| crystal | space group | system | experimental value | theory | remark | result |
|---|---|---|---|---|---|---|
| orthorhombic Zn<sub>2</sub>OH(OH) | Cmc2<sub>1</sub> | - | - | r2SCAN | - | E<sub>f</sub> -1.02 eV per atom |
| orthorhombic Zr<sub>3</sub>Pd<sub>4</sub>P<sub>3</sub> | Pnma | H interstitial defect | - | r2SCAN | - | single-atom hydrogen binding energy in the host -0.28 eV; ΔV<sub>rel</sub>(H_i) 3.9 Å3; net spin moment change of the simulation cell after inserting one hydrogen atom 0.00 Bohr magnetons |
| monoclinic Cu<sub>2</sub>TiO<sub>3</sub> | Cm | - | - | HSE06 | - | calculated band gap 2.34 eV |
| orthorhombic LuFeO3 | Pnma | ion: Cu, by: interstitial, directions: 1 | - | r2SCAN+U (on a learned potential's structures, which DFT didn't relax again where its forces were small, with any size correction from that potential's own relaxations) | - | copper interstitial migration energy along the most favorable pathway 0.63 eV |
| cubic In<sub>3</sub>TaTe<sub>4</sub> (211) | I-43m | - | - | r2SCAN | - | surface energy σ 0.11 J m⁻² |
| tetragonal CdAl<sub>2</sub>GeAs<sub>4</sub> | I-4 | - | - | HSE06 with spin-orbit coupling | - | difference between the direct and fundamental band gaps (HSE06+SOC) 0.02 eV; E<sub>g</sub>(HSE06) − E<sub>g</sub>(HSE06+SOC) 0.11 eV |
| monoclinic CsCa<sub>6</sub>GdF<sub>16</sub> | Cm | - | - | a learned potential, on a structure that the potential relaxed and DFT didn't | - | volume of the MLFF-optimized structure without DFT optimization 13.46 Å³ per atom; ΔE<sub>f</sub> with both energy and relaxation from an ML potential instead of DFT -4.101 eV per atom; machine-learned force field energy above the hull of competing phases (MLFF-optimised geometry, not optimised by DFT) 82 meV/atom |
| YAsS | Cmce | - | - | r2SCAN+rVV10 | - | E<sub>f</sub> -1.83 eV per atom |
| hexagonal La<sub>2</sub>CuSiI | P6<sub>3</sub>/mmc | - | - | r2SCAN | - | modulus of rigidity (G) 34 GPa; modulus of elasticity 84 GPa |
| Rb2MgSiTe2Se2 | P21212 | - | - | HSE06 | - | calculated smallest direct band-gap energy E<sub>g</sub>,dir 2.72 eV; calculated E<sub>gap</sub> with SO coupling 2.53 eV |
| In4GeS3 | I4/mmm | (001) surface | - | r2SCAN | - | surface energy σ 0.34 J m⁻² |
| orthorhombic BaLuCuSe<sub>3</sub> | Cmcm | - | - | r2SCAN | - | magnetization M 0.00 μB/atom |
| rhombohedral Ag<sub>15</sub>Hg(AsO<sub>4</sub>)(SO<sub>4</sub>)<sub>3</sub>Te<sub>4</sub> | R3 | - | - | r2SCAN | - | density ρ 6.81 g/cc; energy above the lowest-energy combination of other phases 25 meV/atom; cohesive energy 3.46 eV per atom |
| chalcopyrite LiGaTe<sub>2</sub> | I-42d | - | - | G0W0 from r2SCAN, before the exciton | - | calculated G₀W₀ quasiparticle gap (excitonic effects neglected) 2.95 eV |
| Fe2ZrSi | Fm-3m | (100) surface, no spin | - | r2SCAN | may be polar | surface energy σ 2.74 J m⁻² |
| tetragonal Ta<sub>4</sub>HgTe<sub>2</sub> | I4/mmm | - | - | r2SCAN | - | bulk modulus K 51 GPa |
| CuSi2O5 | P-1 | - | - | r2SCAN+U+rVV10 | - | bulk modulus K 34 GPa |
| triclinic Cu<sub>16</sub>ZnGa<sub>15</sub>Se<sub>16</sub>S<sub>15</sub>I | P1 | - | - | r2SCANh | - | calculated band gap 1.61 eV |
| delafossite AgInO2 | R-3m | - | smallest direct gap 3.0 eV (3-layer polytype, powder, diffuse reflectance), band gap 1.92 eV (α, delafossite) | HSE06 | - | calculated smallest direct band-gap energy E<sub>g</sub>,dir 2.52 eV; calculated E<sub>gap</sub> with SO coupling 1.61 eV |
| hexagonal Fe<sub>7</sub>Al<sub>3</sub>B<sub>8</sub> | P6/mmm | - | - | r2SCAN | - | cell volume per atom 8.6 Å³ per atom |
| orthorhombic ZrGaGe<sub>2</sub> | Cmcm | - | - | r2SCAN | - | bulk modulus K 106 GPa |
| tetragonal AgMgBeAlSe<sub>4</sub> | I-4 | - | - | r2SCAN+rVV10 | - | E<sub>f</sub> -0.93 eV per atom |
| trigonal Ni<sub>13</sub>Pt<sub>11</sub> | P-3m1 | - | - | r2SCAN | - | E<sub>f</sub> -0.09 eV per atom |
| cubic SrBe<sub>4</sub>SnO<sub>7</sub> | F-43m | - | - | r2SCAN+rVV10 | - | modulus of rigidity (G) 127 GPa; modulus of elasticity 314 GPa |
| monoclinic Fe<sub>3</sub>Pd<sub>8</sub> (113) | C2/m | - | - | r2SCAN | - | work function Φ 4.82 eV |
| tetragonal MgCd<sub>2</sub>ZnTe<sub>4</sub> | P-4m2 | - | - | r2SCAN | - | cell volume per atom 33.1 Å³ per atom |
| monoclinic Pd<sub>2</sub>PtAs<sub>6</sub> | P2<sub>1</sub>/c | - | - | r2SCAN+rVV10 | - | bulk modulus K 138 GPa |
| orthorhombic SrTe<sub>2</sub>O<sub>7</sub> | P2<sub>1</sub>2<sub>1</sub>2<sub>1</sub> | - | - | r2SCAN | - | magnetization M 0.00 μB/atom |
| tetragonal LaIr<sub>2</sub>Ga<sub>2</sub> | P4/nmm | - | - | r2SCAN | - | cell volume per atom 18.9 Å³ per atom |
| cubic CsK<sub>7</sub>Si<sub>8</sub> | Pa-3 | - | - | HSE06 | - | calculated smallest direct band-gap energy E<sub>g</sub>,dir 2.26 eV; calculated E<sub>gap</sub> with SO coupling 2.24 eV |
| monoclinic Ni<sub>6</sub>Ir<sub>15</sub>Pt<sub>4</sub>Ga<sub>2</sub> | C2/m | - | - | r2SCAN | - | cell volume per atom 13.7 Å³ per atom |
| InBrCl2 | Fddd | - | - | r2SCAN+rVV10 | - | E<sub>f</sub> -1.30 eV per atom |